DFT results

compound & symmetry & system & theory & remark & result & experiment \\
\hline
Nb$_{3}$Ta$_{3}$As$_{3}$Sb$_{2}$P & C2 & (001) biaxial strain, ε$_{∥}$ = -2.25%, ε$_{⊥}$ = 0 & r²SCAN & - & average nearest-neighbor distance ⟨d$_{NN}$⟩ 2.573 Å; shortest Nb nearest-neighbour distance 2.570 Å; longest Nb bond length in the first coordination shell 2.718 Å & - \\
ordered ZnSe$_{0.2}$Te$_{0.8}$ & I$\bar{4}$m2 & - & Stillinger-Weber (force field) & - & isotropic shear modulus μ (Hill approximation) 23.70 GPa; polycrystalline Young's modulus (Hill) 62.75 GPa; elastic constant C$_{11}$ 92.94 GPa; elastic constant C$_{12}$ 39.13 GPa; elastic constant C$_{13}$ 46.70 GPa; elastic constant C$_{33}$ 83.15 GPa & - \\
Pt$_{8}$Co & I4/mmm & - & WC & - & net spin moment 0.43 μB per atom & - \\
ordered Zn$_{1.5}$Cd$_{0.5}$As$_{2}$O$_{7}$ & P1 & - & r²SCAN & - & ρ 5.104 g/cm³; average nearest-neighbor distance ⟨d$_{NN}$⟩ 1.747 Å; cell parameter a 5.400 Å; lattice parameter b 5.537 Å; unit-cell parameter c 9.577 Å; mean Zn–neighbor distance (5 nearest neighbors) 2.075 Å & - \\
AgYTe$_{2}$ & C2/m & - & GGA-PBEsol & doubtful: it relaxed to a cell whose proportions differ from the given one's by over 8%; without LO-TO splitting & highest optical phonon frequency at Γ 179 1/cm & - \\
ordered In$_{1.5}$Al$_{0.5}$S$_{3}$ & Cm & under an applied pressure of 2 GPa & rVV10 & - & atomic volume 22.2 Å^3/atom & - \\
Ca$_{2}$RbCl$_{5}$ & Immm & under an applied pressure of 4.5 GPa & r²SCAN & - & longest Rb bond length in the first coordination shell 3.412 Å; ΔV/V -11.42 % & - \\
AuPtAl$_{2}$Ba & I4mm & - & MACE-MPA-0 (machine-learned potential) & - & atomic volume 23.2 Å^3/atom & - \\
PbO$_{2}$ (lead dioxide) & I4$_{1}$/amd & +3% equibiaxial strain in (100) & PET-MAD-S 1.6 (machine-learned potential) & without LO-TO splitting & highest optical phonon frequency at Γ 654 1/cm & unstrained PbO2 (P42/mnm): highest zone-centre phonon 653 cm⁻¹ (Raman) \\
SnPtY & P6$_{3}$mc & - & optB86b-vdW & - & heat of formation -1.06 eV per atom & - \\
Li2CdI4 & P-42m & +1.2% biaxial strain in the (001) plane & LDA & - & E(ε) − E(0) 0.386 meV atom⁻¹; mean in-plane stress (negative in compression) 0.148 GPa & - \\
AlB$_{4}$P$_{3}$As$_{2}$ & R3m & - & SG4 & - & lowest optical phonon frequency at Γ (imaginary shown as negative) 78.94 1/cm & - \\
InRb$_{2}$CsBr$_{3}$Cl & Pm & - & GGA-PBEsol & - & calculated electronic band gap 3.12 eV & - \\
BeK$_{2}$RbCsAs$_{2}$ & R3m & - & HISS & - & atomic volume 38.1 Å^3/atom & - \\
SnNiRuSc & F$\bar{4}$3m & - & PET-OMat-S (machine-learned potential) & - & isotropic shear modulus μ (Hill approximation) 28.62 GPa; polycrystalline Young's modulus (Hill) 80.60 GPa; elastic constant C$_{11}$ 152.1 GPa; elastic constant C$_{12}$ 142.5 GPa; elastic constant C$_{44}$ 73.95 GPa; polycrystalline Poisson's ratio ν (Hill average) 0.408 & - \\
MnCaF$_{6}$ & R$\bar{3}$ & +1% equibiaxial strain in (0001) & GGA-PBEsol & without LO-TO splitting & highest optical phonon frequency at Γ 628 1/cm & - \\
Al$_{2}$ZnSiN$_{4}$ & I$\bar{4}$2m & fixed ZnAl$_{2}$GeN$_{4}$ cell & DD-RSH-CAM & - & calculated minimum direct band gap 5.610 eV & - \\
half-Heusler TiIrAs & F-43m & - & LDA & - & hole effective mass m$_{h}$* harmonically averaged over directions 0.427 m_0 & - \\
Ta$_{6}$CN$_{5}$ & P$\bar{3}$1m & - & HSE06 & - & atomic volume 10.5 Å^3/atom & - \\
Cs3RbTe2 & P-4m2 & - & RS-DDH+SOC & - & calculated electronic band gap 3.32 eV & - \\
GaAl5As6 & P3m1 & - & PET-OMat-S+D3(BJ) (machine-learned potential) & - & κ$_{l}$,avg (300 K) 41.17 W m⁻¹ K⁻¹; κ$_{L}$ (⊥ c, 300 K) 44.71 W m⁻¹ K⁻¹; lattice thermal conductivity κ$_{L}$ along c at room temperature 34.10 W m⁻¹ K⁻¹; average lattice thermal conductivity of the isotopically pure crystal at room temperature 41.40 W m⁻¹ K⁻¹ & - \\
wurtzite cadmium sulfide & P6$_{3}$mc & -1% uniaxial deformation along [11$\bar{2}$0] & r²SCAN & without LO-TO splitting & highest optical phonon frequency at Γ 298 1/cm & CdS (F-43m): highest zone-centre phonon 246 cm⁻¹ (film, 4.1 nm, 100 K, in situ resonant Raman) \\
NbLiTe$_{2}$ & P6$_{3}$/mmc & - & PBEsol+DMFT & - & max. long-lived d moment (PM state) 0.060 Bohr magnetons; max. instantaneous d moment 1.761 Bohr magnetons & - \\
Gd$_{2}$Si$_{2}$O$_{7}$ (gadolinium pyrosilicate) & C2/m & +1.5% equibiaxial strain in (100) & DD-RSH-CAM & - & max. atomic spin moment m$_{s}$ 6.983 Bohr magnetons & - \\
ZnMg$_{3}$Cd$_{2}$S$_{6}$ & P1 & - & MACE-MPA-0 (machine-learned potential) & - & isotropic shear modulus μ (Hill approximation) 19.71 GPa; polycrystalline Young's modulus (Hill) 52.97 GPa; polycrystalline Poisson's ratio ν (Hill average) 0.344; longitudinal wave velocity of the polycrystalline aggregate 5.037 km/s; v$_{t}$ (polycrystal) 2.460 km/s; Debye temperature from elastic wave velocities 286.8 K & - \\
AgAuTi$_{4}$ & P4/mmm & - & EAM (force field) & doubtful: it relaxed to a cell whose proportions differ from the given one's by over 8%; without LO-TO splitting & highest optical phonon frequency at Γ 249 1/cm & - \\
Mn$_{3}$CrMo$_{2}$ & R$\bar{3}$m & +1% equibiaxial strain in (0001) & GGA-PBEsol & - & lowest optical phonon frequency at Γ (imaginary shown as negative) 133.4 1/cm & - \\
L12 SnPd$_{3}$ & Pm$\bar{3}$m & +2.4% equibiaxial strain in (001) & r²SCAN & without LO-TO splitting & highest optical phonon frequency at Γ 195 1/cm & - \\
PoAlGaO$_{4}$ & I$\bar{4}$m2 & - & BLYP & - & electron effective mass m* 0.49 m_0 & - \\
Au3Ag & Pmm2 & - & r²SCAN & - & density of states N(E) averaged over approximately E$_{F}$ ± 0.4 eV 0.256 states/eV per atom & - \\
NbSe (niobium monoselenide) & P6$_{3}$/mmc & fixed NbS cell & r²SCAN & - & average nearest-neighbor distance ⟨d$_{NN}$⟩ 2.524 Å; avg. NN distance at the Se site (6 neighbors) 2.524 Å & - \\
Sr3YO & Pm-3m & - & r²SCAN & - & heat of formation -0.83 eV per atom & - \\